{"compound": "TiNbSiC", "space_group": "P63mc, No. 186", "method": "GGA-PBEsol", "lowest optical phonon at the zone centre (negative if imaginary) [cm⁻¹]": 103.5, "resistivity from phonons at 300 K (in the basal plane) [μΩ cm]": 12.42, "resistivity from phonons at 300 K (along c) [μΩ cm]": 28.05, "electron-phonon coupling constant λ": 0.311, "electrons' mean free path at 300 K [nm]": 9.637}
{"compound": "Ca3As2P", "space_group": "P-62m, No. 189", "system": "under uniaxial strain of +0.75% in the [0001] direction", "method": "r²SCAN", "mean transverse strain [%]": -0.134}
{"compound": "CaRu2SiGe", "space_group": "I4mm, No. 107", "method": "HSE06", "energy of formation [eV per atom]": -0.73}
{"compound": "Sr2CdPSb", "space_group": "Cmc21", "method": "GGA-PBEsol", "lowest optical phonon at the zone centre (negative if imaginary) [cm⁻¹]": 48.63}
{"compound": "zinc-blende gallium(III) nitride", "system": "applied [110]–[001] shear of +4.5%", "method": "r²SCAN", "energy relative to the unstrained cell [meV/atom]": 11.60, "shear stress [GPa]": 7.259}
{"compound": "ordered Ga0.25Sc0.25In0.5N", "space_group": "Cm, No. 8", "method": "MS-B86bl", "calculated smallest direct gap [eV]": 1.730}
{"compound": "ordered Na2InP0.5Sb0.5", "space_group": "Amm2, No. 38", "method": "PET-OMat-S (machine-learned potential)", "energy of formation [eV per atom]": -0.18}
{"compound": "K2RbOBr", "space_group": "P4/mmm", "method": "MACE-MPA-0 (machine-learned potential)", "remark": "without LO-TO splitting", "top optical phonon [cm⁻¹]": 223}
{"compound": "InNi2Si2", "space_group": "I4/mmm, No. 139", "system": "in the unit cell of MgNi2Si2", "method": "GGA-PBEsol", "resistivity times mean free path, ρλ (along c) [10⁻¹⁶ Ω m²]": 7.969}
{"compound": "Ba2Tl2O5", "space_group": "Ima2, No. 46", "expt.": "Ba2Tl2O5 (Pnma): volume = 18.17 Å³/atom (diffraction)", "method": "GGA-PBEsol", "volume [Å³ per atom]": 18.0}
{"compound": "2H-copper(I) gallium oxide", "expt.": "CuGaO2 (Pna21): band gap = 1.47 eV (powder, diffuse reflectance absorption edge)", "method": "GGA-PBEsol", "calculated smallest direct gap [eV]": 1.649}
{"compound": "Rb2MnSnS4", "space_group": "I-42m, No. 121", "method": "GGA-PBEsol", "hole mass (harmonic mean over directions) [m_e]": 1.514, "shear modulus (Hill average) [GPa]": 14.03, "Young's modulus (Hill average) [GPa]": 35.52, "highest zone-centre vibration of the computed cell [cm⁻¹]": 350.1, "largest spin moment on one atom [μB]": 4.188, "Poisson's ratio (Hill average)": 0.266}
{"compound": "Rh3Zn", "space_group": "Pm-3m", "method": "HSE06", "calculated band gap [eV]": 0.00}
{"compound": "PbF4 (lead(IV) fluoride)", "space_group": "I4/mmm, No. 139", "system": "+1% (001) biaxial strain", "method": "LDA", "calculated smallest direct gap [eV]": 1.891}
{"compound": "Sc4Sb2AsTe", "space_group": "Cmmm", "method": "HISS", "remark": "without LO-TO splitting", "top optical phonon [cm⁻¹]": 269}
{"compound": "Sc4Pd3PtZn2", "space_group": "Cm, No. 8", "method": "r²SCAN", "density of states within about 0.4 eV of the Fermi level [states/eV per atom]": 0.629, "highest zone-centre vibration of the computed cell [cm⁻¹]": 262.5, "energy of mixing from Sc2Pd2Zn and Sc2Pt2Zn in the Immm structure [meV/atom]": -4.518}
{"compound": "NaAu3TiS4", "space_group": "P-43m, No. 215", "method": "r²SCAN", "energy of formation [eV per atom]": -0.69}
{"compound": "Cu2CdGeS3Se", "space_group": "Cm, No. 8", "method": "GGA-PBEsol", "shear modulus (Hill average) [GPa]": 28.05, "Young's modulus (Hill average) [GPa]": 74.99, "highest zone-centre vibration of the computed cell [cm⁻¹]": 359.2, "Poisson's ratio (Hill average)": 0.337, "longitudinal speed of sound in a polycrystal [km/s]": 4.758, "transverse speed of sound in a polycrystal [km/s]": 2.362}
{"compound": "Al6GaSb3As4", "space_group": "R3m", "method": "r2SCAN+SOC", "calculated smallest direct gap [eV]": 0.161}
{"compound": "LuP2O4Cl", "space_group": "P4/mmm", "method": "r2SCAN+D3(BJ)-ATM", "volume [Å³ per atom]": 12.5}
{"compound": "Cu2CdSiSSe3", "space_group": "Cm, No. 8", "system": "under uniaxial strain of +1.6% in the [100] direction", "method": "HSE06", "remark": "without LO-TO splitting", "top optical phonon [cm⁻¹]": 473}
{"compound": "CaCu2Sn2", "space_group": "C2/m, No. 12", "system": "in the unit cell of SrCu2Sn2", "method": "GGA-PBEsol", "remark": "without LO-TO splitting", "top optical phonon [cm⁻¹]": 207}
{"compound": "Nb2AuC", "space_group": "R-3m, No. 166", "system": "+1.5% (10-10) biaxial strain", "method": "MACE-MPA-0 (machine-learned potential)", "lowest optical phonon at the zone centre (negative if imaginary) [cm⁻¹]": 62.79}
{"compound": "In2S2Se", "space_group": "Immm, No. 71", "method": "rev-vdW-DF2", "remark": "without LO-TO splitting", "top optical phonon [cm⁻¹]": 291}
{"compound": "HgTlInSnI4", "space_group": "Cm, No. 8", "method": "HSE06", "mean electron mass [electron masses]": 0.32}
{"compound": "Mg2C", "space_group": "Fm-3m", "method": "RPA@r2SCAN", "energy of formation [eV per atom]": 0.08}
{"compound": "alpha-Rb2Te", "space_group": "Pnma", "method": "LDA", "volume [Å³ per atom]": 41.2}
{"compound": "W3Rh5", "space_group": "Amm2", "system": "at 1.5 GPa", "method": "HSE06", "calculated band gap [eV]": 0.00}
{"compound": "Ca6Ni3Pd2Rh", "space_group": "Immm", "method": "GGA-PBEsol", "volume [Å³ per atom]": 19.6}
{"compound": "YZrZn4", "space_group": "F-43m, No. 216", "method": "r²SCAN", "volume [Å³ per atom]": 17.6}
{"compound": "Cs2TiCl4Br2", "space_group": "C2/m, No. 12", "method": "LDA", "remark": "doubtful", "mean electron mass [electron masses]": 2.70}
{"compound": "K2HOCl", "space_group": "P21/m", "system": "+2% uniaxial strain along [001], other dimensions held", "method": "MACE-MPA-0 (machine-learned potential)", "energy relative to the unstrained cell [meV/atom]": 1.004, "uniaxial stress, positive in tension [GPa]": 0.725}